DFT results

When the Fe15Ni17(11-20) surface [R-3m, No. 166] is calculated with GGA-PBEsol, the surface formation energy is 2.64 J/m^2.
We ran HSE06 with spin-orbit coupling on LiBa2BiO [P4/mmm] and found that its bandgap calculated using HSE06 with SOC is 0.11 eV and its E_inv (HSE06, negative for inverted bands) is -0.57 eV.
When LaCu3O6 [P-3m1] is calculated with r²SCAN, the mass per unit volume is 5.54 g/cc, the decomposition energy ΔEd (compound minus competing phases) is 92 meV atom⁻¹ and the cohesive energy Ec is 4.63 eV per atom.
We ran r2SCAN+U on FePO4 [I41/amd, No. 141] and found that its B0 is 180 GPa. In the lab, FePO4 (P3121) shows a bulk modulus of 24.2 GPa (high-pressure neutron powder diffraction).
When BaTaO3 [Pm-3m] is calculated with GGA-PBEsol, the net magnetization is 0.00 Bohr magnetons per atom.
We ran r²SCAN on AlSi6 [C2/c, No. 15] and found that its net magnetization is 0.00 Bohr magnetons per atom.
We ran r2SCAN+U on ZnV4O9 [P4/n] and found that its net magnetization is 0.00 Bohr magnetons per atom.
We ran r²SCAN on MgBeZrSiN4 [Pc, No. 7] and found that its mass per unit volume is 3.97 g/cc, its decomposition energy ΔEd (compound minus competing phases) is 150 meV atom⁻¹ and its cohesive energy Ec is 5.73 eV per atom.
We ran r2SCAN+rVV10 on NbAl2C3 [R3m] and found that its mass per unit volume is 4.23 g/cc, its decomposition energy ΔEd (compound minus competing phases) is 483 meV atom⁻¹, its cohesive energy Ec is 6.10 eV per atom and its DOS(EF) is 0.33 per eV per atom.
When BaMn3FeF11 [R3c, No. 161] is calculated with HSE06, the calculated smallest direct gap is 2.17 eV.
We ran a test of r2SCAN+U's magnetic order (no splitting calculated) on CaV5O7 [P21] (remark: not an altermagnet) and found that its HSE06 mean altermagnetic band splitting is 0.000 eV.
We ran r²SCAN on PaOs3B [P-6m2] and found that its mass per unit volume is 17.86 g/cc, its decomposition energy ΔEd (compound minus competing phases) is 277 meV atom⁻¹, its cohesive energy Ec is 7.53 eV per atom and its DOS(EF) is 0.93 per eV per atom.
When Ho3Hf5Os8 [Pm-3m, No. 221] is calculated with r²SCAN, the formation enthalpy is -0.53 eV per atom.
We ran r2SCAN+rVV10 on Pt2ScInTe5 [Pm, No. 6] (spin polarisation off) and found that its formation enthalpy is -0.58 eV per atom.
We ran r2SCAN+rVV10 on ZnBe2S3 [P42/mnm, No. 136] and found that its cell volume per atom is 16.6 A^3/atom.
We ran r2SCANh on chalcopyrite MgSiP2 [I-42d, No. 122] and found that its formation enthalpy is -0.54 eV per atom.
When Co2NiGa4 [I4/mmm] is calculated with r²SCAN, the maximum magnetic moment on an individual atom is 0.78 Bohr magnetons, the magnetization is 0.00 T, the magnitude of the spin polarisation of the Fermi-level density of states is 0.00 % and the energy gain of the FM state over the most stable alternative spin configuration is -15 meV per magnetic atom.
When the Mg2TiNbO5N(111) surface [P1, No. 1] is calculated with r²SCAN, the surface formation energy is 1.10 J/m^2.
When Sb2SiTe4 [R-3m] is calculated with rev-vdW-DF2 (remark: without spin-orbit coupling), the calculated band gap Eg is 0.07 eV.
We ran GGA-PBEsol on TiCrAs [P-62m, No. 189] and found that its mass per unit volume is 7.11 g/cc and its DOS(EF) is 0.56 per eV per atom.
When NiSb2Te5 [C2/m, No. 12] is calculated with r2SCAN+rVV10, the formation enthalpy is -0.12 eV per atom.
We ran r2SCAN+rVV10 on Zn2AlO2(AsO4) [P21/c, No. 14] and found that its formation enthalpy is -1.98 eV per atom.
When Ba3Al2N4 [Pnma, No. 62] is calculated with r²SCAN, the formation enthalpy is -1.12 eV per atom.
We ran HSE06 with spin-orbit coupling on CdZnSb2 [P21/m, No. 11] and found that its bandgap calculated using HSE06 with SOC is 0.09 eV and its E_inv (HSE06, negative for inverted bands) is 0.15 eV.
We ran evGW0 from r2SCAN on BiAlO4 [I41md, No. 109] and found that its minimum direct band gap (evGW0) is 1.92 eV.
We ran r²SCAN on Y3Ni6N [Pm-3m, No. 221] and found that its maximum magnetic moment on an individual atom is 0.39 Bohr magnetons, its magnetization is 0.12 T, its magnitude of the spin polarisation of the Fermi-level density of states is 75 % and its energy gain of the FM state over the most stable alternative spin configuration is 6 meV per magnetic atom.
We ran r2SCAN+rVV10 on Ta4SnAs5 [Cm, No. 8] and found that its mass per unit volume is 11.21 g/cc, its decomposition energy ΔEd (compound minus competing phases) is 93 meV atom⁻¹, its cohesive energy Ec is 5.69 eV per atom and its DOS(EF) is 0.36 per eV per atom.
When Cu3Ru2Ta2O12 [Pn-3, No. 201] is calculated with r2SCAN+U, the formation enthalpy is -1.81 eV per atom.
We ran r2SCAN+rVV10 on Er(OH)Se [P63mc, No. 186] and found that its mass per unit volume is 7.10 g/cc and its decomposition energy ΔEd (compound minus competing phases) is 4 meV atom⁻¹.
We ran PET-MAD, harmonic, on a structure that the potential relaxed and DFT didn't on AuCAs [Pm] and found that its wavenumber of the lowest-lying q = 0 optical phonon computed with an ML potential (negative for an unstable mode) is -6 cm⁻¹, its highest zone-centre mode wavenumber from an ML force field neglecting LO/TO splitting is 1536 cm⁻¹, its MLIP-predicted frequency of the softest cell-doubling mode (negative for an unstable mode) is -6 cm⁻¹ and its upper limit of the phonon spectrum predicted by an ML potential is 1610 cm⁻¹.
When In2Hf2(Se2)(P2Se6)Se4 [P-1, No. 2] is calculated with r2SCAN+rVV10, the cell volume per atom is 26.1 A^3/atom.
When CeY2Fe9 [R-3m, No. 166] is calculated with r²SCAN, the maximum magnetic moment on an individual atom is 2.75 Bohr magnetons, the magnetization is 1.12 T and the magnitude of the spin polarisation of the Fermi-level density of states is 57 %.